DFT results

| compound | symmetry | system | experiment | functional | remark | result |
|---|---|---|---|---|---|---|
| Sc$_2$ZnSnO$_6$ | #146 | +1% uniaxial strain along [0001] | - | DFT-r2SCAN | without LO-TO splitting | top zone-centre optical mode 648 cm^-1 |
| Ag$_4$Pd$_4$Ge | #139 | on the lattice of Cu4Ag4Ge | - | DFT-PBEsol | without LO-TO splitting | top zone-centre optical mode 221 cm^-1 |
| NbVN$_2$ | #156 | - | - | DFT-r2SCAN | - | volume per atom 11.8 Å^3/atom |
| CsVS$_2$ | #15 | -2% uniaxial strain along [010] | - | SevenNet-l3i5 (machine-learned potential) | - | energy relative to the unstrained structure 0.556 meV per atom; σ (uniaxial, tension positive) -0.283 GPa |
| YLuV$_2$Se$_8$ | #82 | -0.75% biaxial strain in the (001) plane | - | PET-MAD-S 1.6 (machine-learned potential) | - | volume per atom 24.5 Å^3/atom |
| MgZn$_3$Se$_2$Te$_2$ | #38 | - | - | DFT-HSE06 | - | electron effective mass m* 0.15 m_0 |
| Ga$_2$B$_5$N$_6$P | #160 | - | - | DFT-PBEsol | - | B$_0$ 250 GPa |
| Y$_2$ScGa$_6$ | #191 | - | - | DFT-r2SCAN | - | a-axis length 7.184 angstrom; cell parameter along the c axis 4.048 angstrom; density 5.885 g/cm³; average distance from each atom to its closest neighbor 2.631 angstrom |
| AgCuMgSnTe$_4$ | #82 | +2% uniaxial strain along [001] | - | MACE-MPA-0 (machine-learned potential) | without LO-TO splitting | top zone-centre optical mode 227 cm^-1 |
| ThSiSe | I4/mmm | +4.5% shear strain between [110] and [001] | - | DFT-PBEsol | - | lowest optical-branch frequency at the BZ center (negative for an imaginary mode) -151.7 cm^-1 |
| VNbC | #160 | - | - | DFT-r2SCAN | - | density 6.837 g/cm³; average distance from each atom to its closest neighbor 2.072 angstrom; a-axis length 3.055 angstrom; cell parameter along the c axis 14.05 angstrom; ⟨d⟩ from the V site to its 3 NNs 2.015 angstrom |
| TiRhCu | #15 | - | - | DFT-HSE06 | - | elastic Debye temperature θ$_D$ 346.1 K |
| Li$_3$CaRu$_2$Ga$_6$ | #160 | - | - | DFT-HSE06 | - | theoretical E$_g$ 0.00 eV |
| GaPOS$_3$ | #1 | -1.2% uniaxial strain along [001] | - | r2SCAN+rVV10 | - | energy relative to the unstrained structure 0.279 meV per atom; σ (uniaxial, tension positive) -0.365 GPa |
| CsCl-type LiPd | #221 | +1% biaxial strain in the (111) plane | - | MS-B86bl | - | density of states N(E) averaged over approximately E$_F$ ± 0.2 eV 0.378 states/eV per atom; average Fermi velocity 7.414 10⁵ m/s; energy relative to the unstrained structure 1.175 meV per atom; avg. in-plane stress (+ = tension) 1.592 GPa |
| Zn$_2$SSe | #122 | - | - | MACE-MPA-0 (machine-learned potential) | without LO-TO splitting | top zone-centre optical mode 286 cm^-1 |
| H4SnP2F2 | C2/m | -3% biaxial strain in the (001) plane | - | PET-OMAD-S+D3(BJ) (machine-learned potential) | - | energy relative to the unstrained structure 5.080 meV per atom; avg. in-plane stress (+ = tension) -2.023 GPa |
| CaS$_2$ | #63 | - | - | SevenNet-l3i5 (machine-learned potential) | - | lowest optical-branch frequency at the BZ center (negative for an imaginary mode) 38.15 cm^-1 |
| FeNi$_2$Cu | #123 | on the lattice of FePd2Cu | - | r2SCAN+rVV10 | - | density of states N(E) averaged over approximately E$_F$ ± 0.2 eV 0.631 states/eV per atom; average Fermi velocity 4.343 10⁵ m/s; spin polarization around the Fermi energy -47.79 %; largest atomic spin magnetic moment 3.284 μB |
| TaCo$_2$Ga | #225 | -3.6% biaxial strain in the (001) plane, other dimensions held | - | DFT-r2SCAN | - | average distance from each atom to its closest neighbor 2.499 angstrom; minimum first-shell distance around Ta 2.499 angstrom; first-shell Ta bond distance (max.) 2.499 angstrom |
| CdHg$_4$S$_3$Te$_2$ | #160 | - | - | PET-MAD-S 1.6 (machine-learned potential) | - | modulus of rigidity (Hill average) 13.96 GPa; Hill-averaged Young's modulus 37.98 GPa; C$_{11}$ 66.30 GPa; C$_{12}$ 37.20 GPa; C$_{13}$ 30.53 GPa; C$_{33}$ 77.81 GPa |
| HfCu$_3$S$_4$ | #215 | - | - | DFT-HSE06 | - | theoretical E$_g$ 0.00 eV |
| Zr$_4$STe$_7$ | #156 | - | - | BEEF-vdW | - | E$_f$ -0.85 eV atom⁻¹ |
| SrCdO2 | R-3m | - | - | DFT-HSE06 | doubtful: it includes the strain energy of another functional's geometry | E$_f$ -1.91 eV atom⁻¹ |
| NiCu | #221 | - | - | DFT-PBEsol | - | density of states N(E) averaged over approximately E$_F$ ± 0.2 eV 1.635 states/eV per atom; average Fermi velocity 1.865 10⁵ m/s; spin polarization around the Fermi energy -41.18 %; largest atomic spin magnetic moment 0.176 μB |
| SrV$_2$O$_6$ | #12 | +1.6% biaxial strain in the (010) plane | - | DFT-PBEsol | - | lowest optical-branch frequency at the BZ center (negative for an imaginary mode) 82.42 cm^-1; average high-frequency dielectric constant 4.882; zero-frequency electronic refractive index (directional average) 2.209 |
| Li$_2$Ga | #63 | -1% uniaxial strain along [010] | unstrained Li2Ga (Cmcm): volume 15.83 Å³/atom (diffraction) | r2SCAN+SOC | - | volume per atom 15.2 Å^3/atom |
| NaLi$_3$O$_2$ | #224 | - | - | mBJ | - | electron effective mass m* 0.68 m_0 |
| InGeI$_2$Br | #8 | - | - | DFT-PBEsol | - | E$_f$ -0.59 eV atom⁻¹ |
| TaMoCN | Pmm2 | - | - | PET-OMat-S (machine-learned potential) | - | volume per atom 10.7 Å^3/atom |
| AgAlTe$_2$ | #166 | - | AgAlTe2 (I-42d): volume 29.31 Å³/atom (diffraction) | MACE-MPA-0 (machine-learned potential) | - | volume per atom 25.2 Å^3/atom |
| Cd$_3$BAsO$_3$ | #194 | on the lattice of Ca3BAsO3 | - | DFT-r2SCAN | - | average distance from each atom to its closest neighbor 1.976 angstrom; d$_{avg}$ (Cd site to first-shell neighbours) 2.457 angstrom |